According to DFT (PBE), Zr2Hf3C2N3 [R3m, #160] has a density of states within about 0.4 eV of the Fermi level of 0.244 states/eV per atom.

At the PW91 level, the (100) face of β-Ga2O3 [C2/m, #12] (11.9 Å film) shows an electron affinity of 4.88 eV. Experimentally, it has an electron affinity of 4 eV (single crystal, (100) face, photoemission spectroscopy).

At the r2SCAN meta-GGA level, Sb substituting for Pt in Cs2PtH6 [Fm-3m] (1 in 4) shows a net spin moment of the cell of 1 μB and a largest spin moment on one atom of 0.173 μB.

At the AM05 level, a neutral Cu antisite on the Mg site in C15 Cu2Mg (24-atom cell) shows a density of states within about 0.4 eV of the Fermi level of 0.360 states/eV per atom.

According to DFT (PBEsol), ordered Si1.5Ge0.5C [Imm2, #44] has a volume of 13.0 Å³/atom.

At the DFT-LDA level, the (11-20) face of ordered Cd0.5Zn0.5Te [P3m1, #156] (8.8 Å film) shows an ionization energy of 5.48 eV.

At the DFT-LDA level, the (110) face of ordered Sn0.5Si0.5O2 [I41/amd, #141] (4.6 Å film) shows an ionization energy of 8.26 eV.

At the HSE06@PBE level, the (100) face of ordered Ge0.8Si0.2 [C2/m, #12] (17.2 Å film, hydrogen-capped) shows a computed band gap of 1.27 eV. Experiment gives bulk Ge0.8Si0.2 (diamond, random alloy, Fd-3m) a band gap of 0.85 eV (300 K).

According to DFT (PBEsol), NbTaY2O8 [C2, #5] has a computed widest gap near the Fermi level of 3.626 eV and a computed gap between filled and empty levels of 3.626 eV.

At the rev-vdW-DF2 level, a sheet of SnO2 [P63mc] (3 layers) (remark: doubtful) shows an electron affinity of 6.61 eV. When SnO2 (P42/mnm) is measured, the electron affinity is 4.9 eV.

According to r2SCAN meta-GGA, ordered Al0.25Ga0.75H3 [R-3m, #166] has an energy of mixing from AlH3 and GaH3 in the Fd-3m structure of 9.234 meV/atom.

At the PET-OMat-S (machine-learned potential) level, the (10-10) face of FeBC [P63mc, #186] (4.7 Å film) (remark: doubtful: the cells may differ in a second way, such as a distortion that only some of them made, so their differences needn't come from the stated change) shows a surface energy of 1.62 J/m2.

At the r2SCAN meta-GGA level, B at the C position in Nb2CP [P63/mmc, #194] (1 in 8) shows a lattice constant a of 3.311 Å, a lattice constant c of 11.54 Å, a mean distance from the doped site to its 6 nearest neighbours of 2.267 Å and a change in volume per atom of 0.401 %.

At the PET-OMat-S (machine-learned potential) level, MnNaK5Cl8 [Immm, #71] shows a volume of 31.5 Å³/atom.

According to DFT (PBE), the neutral Pt vacancy (10-fold site) in Pt3NiSi4 [I4mm, #107] (32-atom cell) has a density of states within about 0.4 eV of the Fermi level of 0.298 states/eV per atom.

At the HSE06@PBE level, the (11-20) face of rhombohedral NbLiO3 [R3c, #161] (10.4 Å film) shows an ionization energy of 7.88 eV.

According to DFT (PBE), the (110) face of cubic K3Sb (5.9 Å film) (remark: doubtful: it includes the strain energy of another functional's geometry) has a surface energy of 0.19 J/m2.

At the DFT (PBE) level, the (010) face of ordered Hf0.5Zr0.5Si [P21/m, #11] (3.8 Å film) shows a work function of 3.93 eV.

According to DFT-LDA, ordered W0.5Mo0.5S2 [Cm, #8] has a formation energy of -1.15 eV/atom.

According to DFT (PBE), the (001) surface of MoSi2-type Ti2Zn [I4/mmm] (21.4 Å film) has a work function of 4.04 eV.

According to r2SCAN meta-GGA, Al3As2PO12 [C2, #5] (remark: doubtful: it includes the strain energy of another functional's geometry) has a formation energy of -2.44 eV/atom.

At the DFT (PBEsol) level, a 2D slab of NbSTe (remark: doubtful: the average over energy may be far from the value at the Fermi level itself, and can even change the other way) shows a density of states within about 0.4 eV of the Fermi level of 0.766 states/eV per atom.

At the DFT (PBEsol) level, the (10-11) face of GeSb2Te4 [R-3m, #166] (7.3 Å film) shows a mean distance to the nearest neighbour of 2.817 Å, a distance between the film's outermost nuclei of 8.081 Å and a shortest distance between two atoms of 2.711 Å.

According to DFT (PBEsol), Ag2F [P-3m1, #164] has a density of states within about 0.2 eV of the Fermi level of 0.120 states/eV per atom.

At the r2SCAN+D3(BJ) level, a 2D slab of ordered In0.5Ga0.5S [P-3m1, #164] (1 layer) (remark: doubtful) shows an electron affinity of 3.95 eV.

At the PET-OMat-S+D3(BJ) (machine-learned potential) level, MgZnCl4 [C2/m] shows a volume of 21.6 Å³/atom.

According to DFT (PBEsol), PbSn5S4Se2 [Amm2, #38] has a mean distance from Sn to its 6 nearest neighbours of 2.917 Å.

According to PBEsol+D3, the (100) surface of MgZn4S5 [I-4] (8.6 Å film) (remark: doubtful: it includes the strain energy of another functional's geometry) has a surface energy of 1.31 J/m2.

At the WC level, ZnCu3 [R-3m, #166] shows a density of states within about 0.2 eV of the Fermi level of 0.277 states/eV per atom and a mean Fermi velocity of 10.35 10⁵ m/s.

At the PBE+D3(BJ) level, a sheet of Sb2Se3 [Pnma] (2 layers) shows a hole mass (harmonic mean over directions) of 0.797 m_e.

At the RPBE level, the (001) surface of simple cubic Ge [Pm-3m] (13.5 Å film) (remark: doubtful: it includes the strain energy of another functional's geometry) shows a surface energy of 0.36 J/m2. Measurements on Ge (Fd-3m) find a surface energy of 1.06 J/m² ({111} implied).

At the PBEsol+D3(BJ) level, C at the N position (site 3 of 4) in Ge2SiN4 [P21/m, #11] (1 in 16) shows a net spin moment of the cell of 1 μB and a largest spin moment on one atom of 0.713 μB.